DFT results

DFT-HSE06 run on MgNbPt₂ (space group P4/mmm) finished: volume = 15.7 A^3/atom
r2SCAN+SOC run on CaPdAlSi₂ (space group I4̄m2), +3.6% equibiaxial strain in (100) finished: volume = 18.4 A^3/atom
DFT-PBEsol run on Ir3Pt (space group P4/mmm) finished: volume = 14.3 A^3/atom
DFT-PBEsol run on ordered Ge₀.₂₅Si₀.₇₅ (space group Cmme) finished: volume = 21.8 A^3/atom
DFT-PBEsol run on KLa₂NbO₆ (space group C2/m), -1% equibiaxial strain in (001) finished: volume = 15.3 A^3/atom
DFT-PBEsol run on CdHg3Sn4S4 (space group Cm) finished: volume = 25.3 A^3/atom
DFT-r2SCAN run on Ba₂ZrSnO₆ (space group Fm3̄m), under 4.5 GPa finished: volume = 14.1 A^3/atom
SCAN run on HfRhCuZn (space group I4̄m2) finished: volume = 14.5 A^3/atom
DFT-PBEsol run on SrGaPO (space group P3m1) finished: volume = 19.2 A^3/atom
rev-vdW-DF2 run on TeSe₂ (space group C2/m) (remark: doubtful: it relaxed to a cell whose proportions differ from the given one's by over 8%) finished: volume = 27.8 A^3/atom
OFR2 run on Hf₂CrN (space group P6₃/mmc) (remark: not the ground state) finished: volume = 14.9 A^3/atom
DFT-r2SCAN run on LiLa₂CuO₂S₂ (space group P4̄m2), +0.8% equibiaxial strain in (100) finished: volume = 17.3 A^3/atom
DFT-HSE06 run on ordered Mo₀.₇₅W₀.₂₅S₃ (space group P1) (remark: doubtful: it relaxed to a cell whose proportions differ from the given one's by over 8%) finished: volume = 27.1 A^3/atom
r2SCAN+D3(BJ) run on H2InF5 (space group P1) finished: volume = 11.8 A^3/atom
PET-OMat-S (machine-learned potential) run on Mg2CdZnO4 (space group P-4m2), at 4 GPa finished: volume = 12.9 A^3/atom
DFT-PBEsol run on AgBiO₂ (space group C2/m) finished: volume = 18.0 A^3/atom
DFT-HSE06 run on Cd₃Zn₃S₂Te₄ (space group Cm), +1% equibiaxial strain in (001) finished: volume = 29.1 A^3/atom
rSCAN run on BaNiZnAs₂ (space group I4̄m2) finished: volume = 21.2 A^3/atom
DFT-PBEsol run on AuAgCuZn (space group F4̄3m) finished: volume = 14.6 A^3/atom
MS1 run on BeHF (space group I2₁2₁2₁), -3% equibiaxial strain in (100) finished: volume = 10.2 A^3/atom
DFT-PBEsol run on Sc₄RhIn (space group P4/mmm) finished: volume = 20.7 A^3/atom
PET-MAD-S 1.6 (machine-learned potential) run on Ag₂Cu₂TiS₄ (space group I4̄2m) finished: volume = 19.9 A^3/atom
DFT-r2SCAN run on hexagonal FeGe (space group P6/mmm) finished: volume = 14.8 A^3/atom [lab value: FeGe (P213): volume 12.89 Å³/atom (diffraction)]
HSE03 run on Zr₂AuGa (space group Cmmm) finished: volume = 19.2 A^3/atom